Formula, Symmetry, Case, Theory, Remark, Result, lab value
Ag2InLa4Rh, R-3m, "+3% (0001) biaxial strain, out-of-plane dimension fixed", DFT (r2SCAN), -, computed band gap 0.00 eV, -
PbTe6Zn5, P3m1, -, PBEsol+D3(BJ), doubtful: it includes the strain energy of another functional's geometry, formation energy -0.22 eV/atom, -
CsGeH, P21/m, -, DFT-PBEsol, -, lowest optical phonon at the zone centre (negative if imaginary) 51.09 cm⁻¹, -
AuCuPd4Sn2, Pmmm, -4.5% (001) biaxial strain, DFT-PBEsol, -, "density of states within about 0.2 eV of the Fermi level 0.487 states/eV per atom; energy relative to the unstrained cell 42.23 meV/atom; mean in-plane stress, positive in tension -10.67 GPa", -
Se3SnTh, P21/m, -, DFT (r2SCAN), -, bulk modulus 38 GPa, -
Al3Cu2HfNiSc2, Amm2, "+3.6% (001) biaxial strain, out-of-plane dimension fixed", DFT-PBEsol, -, "density of states within about 0.2 eV of the Fermi level 0.638 states/eV per atom; energy relative to the unstrained cell 30.97 meV/atom; mean in-plane stress, positive in tension 8.082 GPa", -
AlPSe2Te2, P1, -, MACE-MPA-0 (machine-learned potential), -, shear modulus (Hill average) 9.68 GPa; Young's modulus (Hill average) 24.72 GPa; Poisson's ratio (Hill average) 0.277; longitudinal speed of sound in a polycrystal 2.749 km/s; transverse speed of sound in a polycrystal 1.526 km/s; elastic Debye temperature 160.4 K, -
CCrNTi3, Amm2, -, DFT-PBEsol, -, formation energy -0.94 eV/atom, -
Mn3Sn, Pm-3n, same cell size and shape as V3Sn, DFT (r2SCAN), -, largest spin moment on one atom 3.612 μB; Poisson's ratio (Hill average) 0.274; longitudinal speed of sound in a polycrystal 5.401 km/s; transverse speed of sound in a polycrystal 3.013 km/s; elastic Debye temperature 404.7 K, "unstrained Mn3Sn (hexagonal, AB-stacked breathing kagome, P63/mmc): ordered moment 3 μB (for Mn, neutron diffraction)"
YTaGe, P4/nmm, -, PET-MAD-S 1.6 (machine-learned potential), -, elastic constant C11 117.4 GPa; elastic constant C12 124.6 GPa; elastic constant C13 41.69 GPa; elastic constant C33 137.4 GPa; elastic constant C44 54.49 GPa, -
Bi2GaIn2P, I-4m2, same cell size and shape as In2GaPSb2, MACE-MPA-0 (machine-learned potential), -, bulk modulus 63 GPa, -
HfPtS6V, P-31c, -, r2SCAN+D3(BJ), -, formation energy -1.07 eV/atom, -
AgBi2Cu4Ni5, Cm, -, DFT (r2SCAN), -, formation energy 0.24 eV/atom, -
Ba2CuIrO6, I4/m, "+3% (100) biaxial strain, out-of-plane dimension fixed", DFT-PBEsol, doubtful, net magnetic moment 0.31 μB/atom, -
Cr3Ti2W, P4/mmm, -, PBEsol+DMFT, -, largest lasting moment of a d shell in the paramagnet 1.601 μB; largest instantaneous moment of a d shell 2.541 μB; mass enhancement of the quasiparticles 1.919, -
TiMn2Te6, C2/m, -, rev-vdW-DF2, -, density of states within about 0.2 eV of the Fermi level 0.569 states/eV per atom; spin polarisation near the Fermi level -46.18 %; largest spin moment on one atom 2.665 μB, -
Ge3Si6C, R3m, +1% biaxial strain in the (0001) plane, PET-OMAD-S (machine-learned potential), -, "energy relative to the unstrained cell 2.051 meV/atom; mean in-plane stress, positive in tension 1.757 GPa", -
ZrTiN2, C2, "-4.5% biaxial strain in the (010) plane, other dimensions held", DFT (r2SCAN), -, mean distance to the nearest neighbour 2.084 Å; shortest distance from Ti to its first shell of neighbours 2.043 Å; longest distance from Ti to its first shell of neighbours 2.209 Å, -
Si3GeC6, Cm, +2.4% uniaxial strain along [100], DFT (r2SCAN), -, onset of strong absorption (10 per μm) 3.791 eV; reflectance at 589 nm 23.73 %; refractive index at 589 nm 2.900; extinction coefficient at 589 nm 0.023; refractive index at 193 nm 3.720; extinction coefficient at 193 nm 1.718, -
Au2GaMg, Fm-3m, -, PET-OMat-S (machine-learned potential), -, shear modulus (Hill average) 9.38 GPa; Young's modulus (Hill average) 27.08 GPa; elastic constant C11 83.46 GPa; elastic constant C12 79.05 GPa; elastic constant C44 21.80 GPa; Poisson's ratio (Hill average) 0.444, -
Sc2BC2, I4/mmm, -0.75% biaxial strain in the (001) plane, MACE-MPA-0 (machine-learned potential), without LO-TO splitting, highest zone-center phonon frequency 1326 cm-1, -
Ir5Zn3, Cmmm, -, MS0, -, volume 13.7 Å³/atom, -
SrNiCl6, R-3, -, DFT-PBEsol, doubtful: two programs disagree under PBEsol, hole mass (harmonic mean over directions) 3.291 m_e, -
HfO6TiZr, P3m1, -, HSEsol, -, computed smallest direct gap 3.570 eV, -
Cd2Mg2SSe2Te, Amm2, -, hybrid DFT (HSE06), -, computed band gap 1.96 eV, -
ordered Ga0.375Al0.625N, Pm, ordered Pm structure with 50% unlike-atom pairs, DFT (LDA), -, computed smallest direct gap 3.270 eV, -
Zr4Ni4Si3Ge, Pm, -, DFT (r2SCAN), -, density of states within about 0.4 eV of the Fermi level 0.427 states/eV per atom, -
Cl2FLa, R3m, +1.5% axial strain along [1-100] at fixed cross-section, PBEsol+D3, doubtful: it relaxed to a cell whose proportions differ from the given one's by over 8%, mean electron effective mass 7.89 m_e, -
Br3H4NNi, P63, -, DFT-PBEsol, doubtful, hole mass (harmonic mean over directions) 1.589 m_e, -
AgCu8, C2/m, -, DFT (LDA), doubtful: it includes the strain energy of another functional's geometry, formation energy 0.07 eV/atom, -
La2Ni3ZnSb4, P-4m2, +1% uniaxial strain along [110], DFT-PBEsol, -, lattice constant a 4.532 Å; lattice constant c 9.941 Å; density 8.185 g/cm³; mean distance to the nearest neighbour 2.694 Å; shortest distance from Sb to its first shell of neighbours 2.478 Å; longest distance from Sb to its first shell of neighbours 2.632 Å, -
Sn4C2TeSe, P-6m2, -, HISS, -, computed band gap 0.00 eV, -